Calculated properties

Formula; Space group; System; Theory; Remark; Result; experiment
Co9Cu; Amm2; (010) surface, 12.5 Å film; EAM (force field); -; specific surface energy 2.31 J/m2; -
In2Ga4AsP5; Cm; -; SevenNet-l3i5 (machine-learned potential); -; formation energy from the elements -0.33 eV per atom; -
alpha-tin monoxide; P4/nmm; at a (001) biaxial strain of -0.75%; PBE+D3(BJ); -; "cell parameter a 3.808 Å; unit-cell edge length c 4.785 Å"; unstrained SnO (black, litharge type, P4/nmm): a = 3.803, c = 4.838 Å
tin (Sn); -; (001) thin film, thickness of about 9 Å, with substitution of the outermost Sn by As; DFT (PBEsol); -; average DOS within approximately ±0.2 eV of the Fermi level 0.634 states/eV per atom; -
ferrous chloride (FeCl₂); R3̄m; 2D sheet, layer count 2; DFT-LDA; -; "average DOS within approximately ±0.2 eV of the Fermi level 0.933 states/eV per atom; spin polarisation of the electronic states near the Fermi level -100 %; maximum local spin moment 3.375 Bohr magnetons"; -
3R-niobium disulfide; -; 2D sheet, layer count 2; DFT (PBEsol); -; average DOS within approximately ±0.2 eV of the Fermi level 0.839 states/eV per atom; -
Fe₂PtPd; Pmmm; (110) surface plane, t_film = 6.5 Å; DFT (PBE); -; WF 4.80 eV; -
Ga₃PAs₂; Imm2; (100) surface plane, t_film = 8.0 Å; DFT (PBE); -; ionization potential 5.09 eV; -
Mg₃Zn₃Te₂Se₄; Cm; -; AM05; -; conduction-band effective mass 0.13 mₑ; -
InGa₂N₃; Cmc2₁; (100) surface plane, t_film = 5.0 Å; HSE06@PBE; -; calculated lowest direct band-gap energy E_dir 2.221 eV; -
thallium indium diselenide (TlInSe₂); I4/mcm; (101) surface plane, t_film = 5.1 Å; DFT-LDA; -; "mean nearest-neighbour distance 2.693 Å; separation of the film's two opposite outermost atomic planes 2.893 Å; minimum nearest-neighbour distance 2.570 Å"; -
InGa3S4; P3m1; -; PBE+D3(BJ); -; "calculated widest DOS gap near the Fermi level EF 1.268 eV; calculated energy separation between the highest filled and lowest empty states 1.268 eV"; -
ScNbGa₂; -; (110) thin film, thickness of about 8 Å, with substitution of the outermost Nb by Ti; DFT (PBEsol); -; "mean nearest-neighbour distance 2.794 Å; separation of the outermost nuclei along the surface normal 6.543 Å; distance from a substituted site to the nearest host atom in the film 2.702 Å"; -
Ba₂SrTi₃O₉; Amm2; La_Ba (site 1 of 2), substitution level 1/4; MACE-MPA-0 (machine-learned potential); -; substitutional energy -1.64 eV; -
GeSi₂; P3m1; As_Si (next to 3 Ge and 1 Si), substitution level 1/16; B3LYP; -; "calculated widest DOS gap near the Fermi level EF 0.738 eV; calculated energy separation between the highest filled and lowest empty states 0.000 eV"; -
InSbTe₃; -; 2D sheet; DFT (PBEsol); -; "cell parameter a 4.253 Å; length of lattice vector b 7.329 Å; mean nearest-neighbour distance 2.938 Å; separation of the outermost nuclei along the surface normal 7.056 Å; avg. distance from In to its 6 NNs 2.992 Å"; -
CrB-type calcium monosilicide; -; -; DFT (PBE); -; average DOS within approximately ±0.2 eV of the Fermi level 0.451 states/eV per atom; -
SnGeS2Se2; Pm; -; PBE0@PBE; -; calculated E_gap 1.56 eV; -
Li₄SeSO₈; P1̄; -; r2SCAN meta-GGA; -; "mass density 2.590 g/cm³; mean nearest-neighbour distance 1.663 Å; cell parameter a 5.038 Å; length of lattice vector b 8.337 Å; unit-cell edge length c 8.563 Å; avg. distance from S to its 4 NNs 1.481 Å"; -
silicon-III; -; -; DFT (PBE); -; V/N 18.5 Å3/atom; volume = 18.26 Å³/atom (diffraction)
MoVS2Te2; P3m1; -; DFT-LDA; -; "average DOS within approximately ±0.4 eV of the Fermi level 0.407 states/eV per atom; spin polarisation of the electronic states near the Fermi level -18.11 %; maximum local spin moment 0.578 Bohr magnetons"; -
Al₃PSb₂; Cm; -; DFT (PBEsol); -; "cell parameter a 7.239 Å; length of lattice vector b 12.57 Å; unit-cell edge length c 4.183 Å"; -
ordered Hf₀.₅Zr₀.₅O₂; Pmmn; (010) surface plane, t_film = 5.4 Å; DFT (PBEsol); -; electron affinity (EA) 2.19 eV; -
Mn₃Ir; P6₃/mmc; (0001) surface plane, t_film = 4.0 Å; WC; doubtful; average DOS within approximately ±0.2 eV of the Fermi level 1.116 states/eV per atom; -
NbOBrI; C2; 2D sheet, layer count 2; PBE+D3(BJ); -; ionization potential 5.31 eV; -
hexagonal zinc telluride; P6₃mc; (112̄0) surface plane, t_film = 8.6 Å; DFT-LDA; -; ionization potential 5.55 eV; ZnTe (F-43m): ionisation energy = 5.79 eV
α-cristobalite silica; P4₁2₁2; neutral Hᵢ, 24-atom cell, O-rich growth conditions; MACE-MPA-0 (machine-learned potential); -; E_f 2.38 eV; -
PbBrI; R3m; 2D sheet, layer count 2; rev-vdW-DF2; -; cleaving energy 0.18 J/m2; -
Ga2TeSe; R3m; sheet, 4 layers; r²SCAN+D3(BJ); doubtful; ionization potential 4.35 eV; -
Ga2AlP2As; P3m1; Pb substituting for Ga (next to 1 As and 3 P), 1 in 8; vdW-DF-C09; doubtful: the moment doesn't fit the electron count, so bands are partly filled on this k-mesh; "total spin moment ms of the cell 0.535 Bohr magnetons; maximum local spin moment 0.094 Bohr magnetons"; -
Ga2Al3As4Sb; R3m; (11-20) surface, 4.1 Å film; PET-OMAD-S (machine-learned potential); -; specific surface energy 0.57 J/m2; -
Cd4ZnTe5; R3m; (11-20) surface, 6.8 Å film; PET-OMAD-S (machine-learned potential); -; specific surface energy 0.27 J/m2; -